First-principles data

PBE+D3 gives SnGeS4 in P2/m (remark: doubtful) a hole conductivity effective mass (directional harmonic mean) of 0.790 m_0.

PBE+D3(BJ) predicts that Ga<sub>3</sub>InSe<sub>4</sub> in P1, #1 has a formation enthalpy of -0.49 eV/atom.

r2SCAN gives ruthenium at the osmium position in B<sub>2</sub>LuOs<sub>3</sub> in P6/mmm, #191 (1/18 substitution) an electronic density of states near the Fermi level (within about 0.4 eV) of 0.554 states/eV per atom.

PBE predicts that a neutral Cd vacancy in CdInAlO4 in R3m (28-atom cell) has an average outward relaxation of the first-neighbor shell around the defect of 0.044 Å and a maximum host-atom displacement of 0.127 Å.

PBEsol predicts that the (100) surface of orthorhombic NiGe in Pnma (10.6 Å film) has an electronic density of states near the Fermi level (within about 0.2 eV) of 0.442 states/eV per atom.

r2SCAN gives Na2CuF4 in P21/c (remark: doubtful: two programs disagree under PBEsol) a calculated VBM–CBM gap of 1.72 eV.

vdW-DF-cx gives a thin (100)-oriented layer of vanadium dioxide (~11 Å thick, outermost O replaced by S) an electronic density of states near the Fermi level (within about 0.2 eV) of 0.491 states/eV per atom, a spin polarisation in the vicinity of the Fermi level of 69.98 % and a max. atomic spin moment m<sub>s</sub> of 1.271 μB.

PBEsol gives sulfur at the nitrogen position (next to 6 Sc) in GaN<sub>7</sub>Sc<sub>5</sub>Y in Cm, #8 (doped with 14.3% sulfur) a calculated largest E<sub>g</sub> near the Fermi energy of 0.364 eV and a calculated HOMO-LUMO energy gap ΔE<sub>HL</sub> of 0.000 eV.

PBEsol predicts that zinc at the silver position (next to 1 Br and 3 Cl) in Ag<sub>2</sub>BrCl in P3m1, #156 (1/18 substitution) has an a-axis length of 4.245 Å, a unit-cell edge length c of 6.916 Å, an average nearest-neighbor distance at the 4-coordinate dopant site of 2.369 Å and a relative variation of the volume per atom of -0.516 %.

PW91 gives Pb substituting for Al in AlGaO3 in P-1 (1 in 6) (remark: doubtful: it includes the strain energy of another functional's geometry) a ΔE<sub>sub</sub> of 7.18 eV.

HSE06 predicts that a free-standing 2D crystal of S<sub>3</sub>SeSnTi (remark: doubtful: the step to a band edge, which was taken from another method's bands, may not hold here) has a calculated VBM–CBM gap of 0.00 eV.

rSCAN predicts that CaSiGe in R3m has a calculated VBM–CBM gap of 0.00 eV.

PBEsol gives Li2TaNbO6 in R3 a ΔE<sub>mix</sub> vs. R3c LiNbO<sub>3</sub> and R3c LiTaO<sub>3</sub> of 1.793 meV/atom.

PBE+D3(BJ) gives a free-standing 2D crystal of Sb<sub>3</sub>ScSe<sub>2</sub>Te<sub>4</sub> in Pm, #6 (1 ML) a hole conductivity effective mass (directional harmonic mean) of 0.713 m_0.

In the lab, SiC (phase not stated) shows an ionisation energy of 6.46 eV (p-type; sum of electron affinity and band gap). PBEsol gives the silicon carbide(11-20) surface in P-6m2, #187 (film 10.8 angstroms in thickness) a valence band maximum below the vacuum level of 5.08 eV.

rev-vdW-DF2 predicts that Cu<sub>2</sub>SSe<sub>3</sub>SnZn in P1, #1 has a formation enthalpy of -0.42 eV/atom.

r2SCAN gives the N<sub>3</sub>Sc<sub>2</sub>Y(010) surface in Immm, #71 (film 6.9 angstroms in thickness) a valence band maximum below the vacuum level of 3.44 eV.

Experiment gives LaTe3 (Cmcm) a = 4.392, b = 26.245, c = 4.417 Å (powder XRD, on the paper's own axes) and a density of 6.88 g/cm³ (orthorhombic (pseudotetragonal)). PBE+D3(BJ) gives LaTe3 in Cmcm an a-axis length of 4.384 Å, a unit-cell edge length b of 26.09 Å, a unit-cell edge length c of 4.363 Å, a crystallographic density D<sub>x</sub> of 6.946 g/cm³, a ⟨d<sub>NN</sub>⟩ of 3.162 Å and a mean interlayer d-spacing of 13.04 Å.

PET-OMat-S (machine-learned potential) gives gallium at the mercury position in HgSeTe<sub>2</sub>Zn<sub>2</sub> in Cm, #8 (+4.5% biaxial strain in the (10-10) plane (indexed on the ordered cell), 1 in 4) a ΔE<sub>sub</sub> of -0.17 eV.

PBEsol predicts that a neutral Al vacancy in InAlPSb in Pmm2 (32-atom cell) (remark: doubtful: the moment doesn't fit the electron count, so bands are partly filled on this k-mesh) has a net μ<sub>spin</sub> per cell of 0.606 μB and a max. atomic spin moment m<sub>s</sub> of 0.051 μB.

PBEsol predicts that the neutral silicon vacancy (next to 9 Si, 1 Ti, 1 W and 3 Zr) in Si<sub>6</sub>TiWZr in P2, #3 (calculated in a cell of 36 atoms) has an electronic density of states near the Fermi level (within about 0.4 eV) of 0.368 states/eV per atom.

PBEsol predicts that the neutral iron vacancy (site 1 of 2) in Fe<sub>2</sub>O<sub>6</sub>PbTi in R3, #146 (calculated in a cell of 40 atoms) has a net μ<sub>spin</sub> per cell of 8.002 μB and a max. atomic spin moment m<sub>s</sub> of 3.654 μB.

vdW-DF predicts that the Ni<sub>2</sub>Pd(001) surface in C2/c, #15 (film 8.4 angstroms in thickness) (remark: doubtful: it includes the strain energy of another functional's geometry) has a surface formation energy of 1.48 J m-2.

PBEsol predicts that barium at the strontium position in Ag<sub>2</sub>AlSbSr in I4mm, #107 (1/5 substitution) (remark: doubtful: it includes the strain energy of another functional's geometry) has a ΔE<sub>sub</sub> of -0.06 eV.